{"compound": "antifluorite potassium monoxide", "method": "MS2", "E_form [eV atom⁻¹]": -1.03, "measured": "formation enthalpy -86.4 kcal/mol, or -1.25 eV/atom (anti-fluorite, 298 K)"}
{"compound": "bismuth telluride chloride", "space_group": "P6_3mc, no. 186", "method": "DFT (PBE)", "E_form [eV atom⁻¹]": -0.62, "measured": "formation enthalpy -165 kJ/mol (give or take 0.023, at 298 K, from vapour pressures)"}
{"compound": "CsCdAuS2", "space_group": "Cmme, no. 67", "method": "RPBE", "E_form [eV atom⁻¹]": -0.73}
{"compound": "hafnium indium carbide MAX phase", "method": "rVV10", "E_form [eV atom⁻¹]": -0.63}
{"compound": "NaI", "space_group": "Fm-3m", "method": "RPBE", "E_form [eV atom⁻¹]": -1.27, "measured": "formation enthalpy -287.7 kJ/mol (compiled standard enthalpy)"}
{"compound": "caesium silver bismuth chloride double perovskite", "method": "r2SCAN+rVV10, corrected for spin-orbit coupling", "E_form [eV atom⁻¹]": -1.61}
{"compound": "La3Si2", "space_group": "P4/mbm, no. 127", "method": "r2SCANh", "E_form [eV atom⁻¹]": -0.74}
{"compound": "chalcopyrite silver aluminum diselenide", "method": "r2SCAN+rVV10", "E_form [eV atom⁻¹]": -0.71}
{"compound": "MnP-type PdGe", "space_group": "Pnma", "method": "RPBE", "E_form [eV atom⁻¹]": -0.43}
{"compound": "Ba3Bi2TeO9", "space_group": "P-3c1, no. 165", "method": "r2SCAN+rVV10, corrected for spin-orbit coupling", "E_form [eV atom⁻¹]": -2.11}
{"compound": "CoSn-type RhPb", "method": "vdW-DF2", "E_form [eV atom⁻¹]": -0.02, "measured": "formation enthalpy -33 kJ/mol (high-temperature direct synthesis calorimetry)"}
{"compound": "hübnerite (manganese(II) tungstate)", "method": "SCAN", "E_form [eV atom⁻¹]": -2.27, "measured": "formation enthalpy -1305 kJ/mol, or -2.255 eV/atom (powder, 298.15 K)"}
{"compound": "rock-salt VN", "space_group": "Fm-3m", "system": "on the r2SCAN structure", "method": "RPA", "E_form [eV atom⁻¹]": -0.99, "measured": "formation enthalpy -217.1 kJ/mol (cubic, 298 K)"}
{"compound": "cotunnite-type tin(II) chloride", "method": "DFT (PBEsol)", "E_form [eV atom⁻¹]": -1.05, "measured": "formation enthalpy -325 kJ/mol (298 K)"}
{"compound": "Pb2Nb2O3(SeO3)4", "space_group": "C2/c", "method": "vdW-DF2", "E_form [eV atom⁻¹]": -1.65}
{"compound": "aragonite CaCO3", "space_group": "Pnma", "method": "r2SCAN meta-GGA", "E_form [eV atom⁻¹]": -2.43, "measured": "formation enthalpy -1207 kJ/mol (orthorhombic)"}
{"compound": "tetragonal TiRh", "method": "HSE06+D3", "E_form [eV atom⁻¹]": -0.93, "measured": "TiRh (phase not stated): formation enthalpy -143 kJ/mol (calorimetry at 1400 K, high-temperature mixing calorimetry)"}
{"compound": "karrooite (magnesium dititanate)", "method": "MS2", "E_form [eV atom⁻¹]": -3.13, "measured": "formation enthalpy -2509 kJ/mol (298 K, NIST-JANAF thermochemical tables)"}
{"compound": "chalcopyrite-type ZGP", "method": "RPBE", "E_form [eV atom⁻¹]": -0.22, "measured": "formation enthalpy -96.7 kJ/mol"}
{"compound": "γ(H)-Bi2MoO6", "method": "RPBE", "remark": "it relaxed far from the starting structure", "E_form [eV atom⁻¹]": -1.52}
{"compound": "Zr2Ag", "space_group": "I4/mmm, no. 139", "method": "BEEF-vdW", "E_form [eV atom⁻¹]": -0.09}
{"compound": "Heusler Ni2NbSn", "method": "DFT (PBEsol)", "E_form [eV atom⁻¹]": -0.24}
{"compound": "hexagonal perovskite Ba3MgSb2O9", "method": "r2SCAN0", "E_form [eV atom⁻¹]": -2.54}
{"compound": "HoNiSb", "space_group": "F-43m", "method": "DFT (PBE)", "E_form [eV atom⁻¹]": -0.90}